spinel manganese chromite, in the CuCr₂O₄ lattice by PBEsol → calculated electronic band gap 0.76 eV [lab value: unstrained MnCr2O4 (Fd-3m): band gap = 2.5 eV (single crystal, 10 K, optical conductivity onset from reflectivity)]
HfZrSnGeO8 (space group Pm), -1.5% uniaxial strain along [001], other dimensions held by HSE06@PBE → calculated electronic band gap 4.01 eV
ScCo6InN2 (space group P4/mmm), -2% biaxial strain in the (001) plane by PBEsol → magnetic moment 0.48 Bohr magnetons per atom
PtAgCuAl (space group Pmmm) by r2SCAN → V/N 14.4 Å³/atom
Sr₂SnTiO₆ (space group P4/mmm), P = 12 GPa by HSE06 → calculated electronic band gap 4.75 eV
HfTaGe₂ (space group P4/mmm) by PBEsol (remark: without LO-TO splitting) → maximum zone-center phonon frequency (no LO-TO splitting) 261 1/cm
Y₂MnNiPb₂ (space group P-4m2) by RPBE → N(EF) 0.510 states/eV per atom, spin polarisation of the electronic states near the Fermi level -32.95 %, maximum local spin moment 3.823 Bohr magnetons
4H-silicon carbide, initial space group P63mc, form 2 by PET-OMat-S (machine-learned potential) (remark: doubtful: it includes the strain energy of another functional's geometry) → total energy with respect to the P3m1 structure -780.0 meV/atom
MnZrO₃ (space group R-3), under uniaxial strain of +1.6% in the [1-100] direction, other dimensions fixed by PBEsol (remark: doubtful) → hole effective mass mh* harmonically averaged over directions 4.526 m_0
Hf₂Ti₂NbN₅ (space group R3m), +1% equibiaxial strain in (0001) by PBE → V/N 10.8 Å³/atom
scandium tantalate (space group P-4m2), P = 3 GPa by PBEsol → V/N 10.3 Å³/atom
ordered ZnSe₀.₇₅Te₀.₂₅ (space group Cm) by SevenNet-0 (machine-learned potential) → arithmetic mean of the Voigt and Reuss shear moduli 18.66 GPa, isotropic Young's modulus in the Voigt–Reuss–Hill (VRH) scheme 50.05 GPa
zinc-blende boron phosphide (space group F-43m) by PBE+D3(BJ) → calculated smallest valence-to-conduction band gap at the same k-point 3.441 eV [lab value: BP (F-43m): smallest direct gap = 4.25 eV (film, photo- and electroreflectance)]
tapiolite-(Mn) (manganese tantalate), in the MgTa₂O₆ lattice by PW91+U → magnetic moment 0.56 Bohr magnetons per atom
BiVO₂Se₂ (space group P-6m2) by PBE+D3(BJ) → density 7.542 g/cm3, mean nearest-neighbour distance 2.496 Å, lattice constant a 2.955 Å, length of lattice vector c 13.10 Å, average nearest-neighbor distance at the 6-coordinate Bi site 2.955 Å
silver sulphide (space group Cmcm), -1.2% equibiaxial strain in (100) by MACE-MPA-0 (machine-learned potential) (remark: doubtful: it relaxed to a cell whose proportions differ from the given one's by over 8%) → V/N 22.7 Å³/atom [lab value: unstrained Ag2S (P21/c): volume = 18.93 Å³/atom (diffraction)]
hexagonal zinc telluride (space group P6₃mc), uniaxially strained by -1% along [0001] by bond-order (force field) → V/N 27.3 Å³/atom [lab value: unstrained ZnTe (P63mc): volume = 27.59 Å³/atom (diffraction)]
MgMn₂Se₃ (space group Cmcm), +3% equibiaxial strain in (001) by LDA → magnetic moment 0.00 Bohr magnetons per atom
MgZn₂HgSe₄ (space group Pmm2), +0.5% equibiaxial strain in (001) by PBE → V/N 26.2 Å³/atom
Ta4WZrC6 (space group P3m1) by PET-OMAD-S (machine-learned potential) → incompressibility 299 GPa
V₇SnO₁₂ (space group P1) by PBE+U → calculated E_CBM − E_VBM over the mesh k-points only (may exceed the true Eg, taken as 0 if below 0.1 eV) 1.09 eV
Ga₂AlP₂As (space group P3m1), P = 2 GPa by PBEsol (remark: without LO-TO splitting) → maximum zone-center phonon frequency (no LO-TO splitting) 446 1/cm
Ge₂C₃ (space group R3m), -2.25% equibiaxial strain in (0001) by r2SCAN+rVV10 → average DOS within approximately ±0.2 eV of the Fermi level 0.115 states/eV per atom, E_strain 15.90 meV/atom, average in-plane stress (tensile positive) -10.40 GPa
AuCuSn₂ (space group P3m1), -2.4% equibiaxial strain in (0001) by PBEsol → average DOS within approximately ±0.4 eV of the Fermi level 0.328 states/eV per atom, average in-plane stress (tensile positive) -4.324 GPa
zirconium(IV) sulfide, 2D sheet, uniaxially strained by -0.75% along a shortest lattice vector by r2SCAN → calculated electronic band gap 1.51 eV
In2GaAl3N6 (space group Cm), +0.8% uniaxial strain along [010] by PBE0@PBE → calculated electronic band gap 3.23 eV
ordered ZnS₀.₅Se₀.₅ (space group P3m1), +0.5% equibiaxial strain in (0001) by r2SCAN → minimum optical phonon frequency ω_min at the Γ point (imaginary modes negative) 62.95 1/cm
Ti₂CrN₃ (space group Immm), sheared by +3% between the [100] and [010] axes by PBE → magnetic moment 0.33 Bohr magnetons per atom
Ga₂AlBN₄ (space group P3m1) by PBEsol → me* 0.29 m_0
HfSnO₄ (space group Cmmm), +0.8% equibiaxial strain in (001) by PBEsol → longest center-to-vertex distance in the Sn coordination polyhedron 2.089 Å, perpendicular strain ε⊥ along the (001) normal -0.506 %
LiCuIn2Te4 (space group I-4), +1% biaxial strain in the (001) plane by PBEsol → lattice constant a 6.316 Å, length of lattice vector c 12.46 Å, density 5.416 g/cm3, mean nearest-neighbour distance 2.645 Å, minimum first-shell distance around Te 2.565 Å, longest center-to-vertex distance in the Te coordination polyhedron 2.821 Å
Li₂Cd₂NSb (space group R3m) by PBE (remark: doubtful: it includes the strain energy of another functional's geometry) → formation energy per atom -0.02 eV/atom